According to PET-OMat-S (machine-learned potential), MnAlGe (I4mm) has a formation energy per atom of -0.20 eV/atom.
At the mBEEF level, Ni4InGe3 (Im-3m) shows a density of states within about 0.2 eV of the Fermi energy of 0.442 states/eV per atom.
At the PBEsol+D3 level, LiAg3I4 (I-42m) (biaxial ε∥ = +2%, (001) plane) shows a strain energy per atom of 0.732 meV atom⁻¹ and a mean in-plane stress σ∥ (positive = tensile) of 0.172 GPa.
At the LDA level, NaYSeTe (I2_12_12_1) (biaxial ε∥ = -1.6%, (001) plane) shows a calculated direct gap Eg,dir of 2.413 eV.
According to GGA-PBEsol, Pb5SnS5Se (P3m1) has an atomic volume of 25.8 Å³/atom.
At the Stillinger-Weber (force field) level, ordered CdS0.4Se0.4Te0.2 (I-4m2) shows an atomic volume of 27.6 Å³/atom.
At the vdW-DF3-opt2 level, SrAu2Te2 (I4/mmm) shows a density of states within about 0.2 eV of the Fermi energy of 0.175 states/eV per atom.
At the N12 level, CuAu (Pmma) shows an atomic volume of 14.5 Å³/atom. As measured, CuAu (P4/mmm) has a volume of 14.39 Å³/atom (diffraction).
According to v2-sregTM, ScCo2Zr (Fm-3m) has a density of states within about 0.2 eV of the Fermi energy of 0.441 states/eV per atom, an average Fermi velocity of 4.990 10⁵ m/s, a DOS spin polarization near EF of 52.61 % and a maximum local spin moment of 0.976 Bohr magnetons.
According to r2SCAN+rVV10, MnCuZn6 (P4/mmm) (biaxial ε∥ = +1%, (001) plane) has a calculated bandgap of 0.00 eV.
At the r²SCAN level, LuAgOSe (P4/nmm) shows an electron band mass of 0.20 m_e.
At the optPBE-vdW level, K2PtP2 (Cmcm) (remark: without LO-TO splitting) shows a top zone-centre optical mode of 470 cm⁻¹.